First-principles data

## ZrTiGe₂O₈ [Immm, #71], pressure: 10 GPa
DFT-HSE06 results
first-shell O bond distance (max.): 2.037 Å
change in cell volume: -3.834 %

## Sc₂CuIn [P4/mmm, #123], same cell size and shape as Sc₂AuIn
DFT-HSE06 results
calculated VBM–CBM gap: 0.00 eV

## RuAsO₄ [I4₁md, #109]
MS-B86bl results
atomic volume: 10.5 Å³/atom

## chalcopyrite zinc silicon phosphide, -3% axial strain in the [110] direction
r2SCAN+D3(BJ)-ATM results
remark: without LO-TO splitting
highest-frequency Γ mode without LO–TO splitting: 505 cm⁻¹
expt.: unstrained ZnSiP2 (I-42d): highest zone-centre phonon 494 cm⁻¹ (optical phonon spectroscopy)

## IrAl [P3m1, #156]
OFR2 results
calculated VBM–CBM gap: 0.00 eV

## RuIn₃ [P4₂/mnm, #136], (110)-plane biaxial strain: +2%
DFT-HSE06 results
calculated VBM–CBM gap: 0.50 eV

## PtIrGe₂ [Pmc2₁, #26]
DFT (LDA) results
atomic volume: 15.4 Å³/atom

## AlRuAs [P4/nmm, #129]
MACE-MPA-0 (machine-learned potential) results
Voigt–Reuss–Hill shear modulus: 61.50 GPa
isotropic Young's modulus in the Voigt–Reuss–Hill (VRH) scheme: 156.0 GPa
elastic tensor component C11: 205.8 GPa
elastic tensor component C12: 64.58 GPa
elastic tensor component C13: 61.17 GPa
elastic tensor component C33: 226.6 GPa

## wurtzite-derived Mg₂PN₃
DFT-PBEsol results
ΔEf: -1.04 eV per atom

## TiAgCu [I4mm, #107], same cell size and shape as ZrAgCu
BEEF-vdW results
lowest Γ-point phonon frequency excluding acoustic modes (imaginary reported as negative): 121.9 cm⁻¹

## Ca₅MgSSe₅ [Cm, #8]
N12 results
atomic volume: 23.9 Å³/atom

## LiGaSTe [Cc, #9]
DFT-r2SCAN results
maximum phonon frequency at Γ (simulation cell): 366.8 cm⁻¹

## TaAuPtPd [I4̄m2, #119]
DFT-PBEsol results
bulk resistivity × MFP, directional mean: 13.56 10⁻¹⁶ Ω m²
in-plane ρ0 × λ (⊥ c): 11.13 10⁻¹⁶ Ω m²
c-axis resistivity scaling figure of merit (ρ0λ): 24.14 10⁻¹⁶ Ω m²
νH: 0.354
polycrystalline longitudinal elastic wave velocity vl: 4.447 km s⁻¹
polycrystalline shear wave velocity: 2.115 km s⁻¹

## Ba₄Ca₄GaSn₃ [P1, #1]
DFT-r2SCAN results
mass density: 4.036 g/cm³
average nearest-neighbour interatomic distance: 3.293 Å
unit-cell edge length a: 7.868 Å
b-axis length: 8.060 Å
lattice parameter c: 8.779 Å
average distance from Ga to its 11 nearest neighbors: 3.474 Å

## KRbNa₂S₂ [P4mm, #99]
HSE06+BSE results
n at 589 nm including e–h interaction: 2.232

## WNi₂Au [P4/mmm, #123], same cell size and shape as WNi₂Cu
DFT-HSE06 results
near-Fermi-level density of states (DOS, window half-width ≈ 0.2 eV): 0.360 states/eV per atom
average vF: 6.661 10⁵ m/s

## titanium nickel tin [P6₃/mmc, #194]
r2SCAN-L results
remark: doubtful: it includes the strain energy of another functional's geometry
ΔEf: -0.35 eV per atom

## ZnY3N [Pm-3m]
DFT-HSE06 results
lowest Γ-point phonon frequency excluding acoustic modes (imaginary reported as negative): 96.05 cm⁻¹

## Mn₃Pt₂ [P4/mmm, #123]
PBEsol+DMFT results
remark: not the ground state
maximum dynamically screened moment of a d shell in the paramagnetic state: 3.851 μB
max. instantaneous d moment: 3.967 μB

## Sc₂InYN₄ [P2/m, #10]
DFT-PBEsol results
calculated VBM–CBM gap: 0.69 eV

## Ta₂VFe₃ [R3̄m, #166]
PET-OMat-S (machine-learned potential) results
elastic tensor component C44: 64.18 GPa
νH: 0.314
polycrystalline longitudinal elastic wave velocity vl: 4.876 km s⁻¹
polycrystalline shear wave velocity: 2.538 km s⁻¹
Debye temperature from elastic constants: 356.5 K

## ordered GaSe₀.₅S₀.₅ [R3m, #160], +0.5% axial strain in the [11̄00] direction
rVV10 results
lowest Γ-point phonon frequency excluding acoustic modes (imaginary reported as negative): 20.96 cm⁻¹

## AlGa₃N₂AsSb [Pmm2, #25]
DFT-r2SCAN results
remark: doubtful: the cell and its end members may not have kept one structure
ΔE_mix vs. Pmm2 Al₄N₂AsSb and Pmm2 Ga₄N₂AsSb: 28.73 meV atom⁻¹

## HfSeS [P2/m, #10]
MS0 results
remark: doubtful: it includes the strain energy of another functional's geometry
ΔE_mix vs. P3̄m1 HfS₂ and P3̄m1 HfSe₂: 3.132 meV atom⁻¹

## Ca₄Sn₂Se₅S [C2, #5]
PET-OMAD-S (machine-learned potential) results
polycrystalline shear wave velocity: 2.559 km s⁻¹
Debye temperature from elastic constants: 288.1 K

## CaZnSi [P6₃/mmc, #194]
DFT-r2SCAN results
ΔEf: -0.53 eV per atom

## BaCl₄ [P1̄, #2]
DFT-PBEsol results
lowest Γ-point phonon frequency excluding acoustic modes (imaginary reported as negative): 45.93 cm⁻¹
direction-averaged optical dielectric constant: 4.142
orientationally averaged refractive index in the long-wavelength limit: 2.035

## Ba₂RuRhGe₂ [P4̄m2, #115]
BEEF-vdW results
near-Fermi-level density of states (DOS, window half-width ≈ 0.2 eV): 0.678 states/eV per atom

## Ge₁₁C [P3m1, #156]
DFT-HSE06 results
near-Fermi-level density of states (DOS, window half-width ≈ 0.4 eV): 0.056 states/eV per atom

## Pt₃SSe₂Te₃ [P3m1, #156], +3% [11̄00] uniaxial strain, lateral dimensions fixed
MS1 results
near-Fermi-level density of states (DOS, window half-width ≈ 0.2 eV): 0.304 states/eV per atom

## TiMoCu [P4/nmm, #129], (100)-plane biaxial strain: -1.5%
AM05 results
near-Fermi-level density of states (DOS, window half-width ≈ 0.2 eV): 0.533 states/eV per atom

## tetragonal cesium azide
DFT-r2SCAN results
calculated VBM–CBM gap: 4.65 eV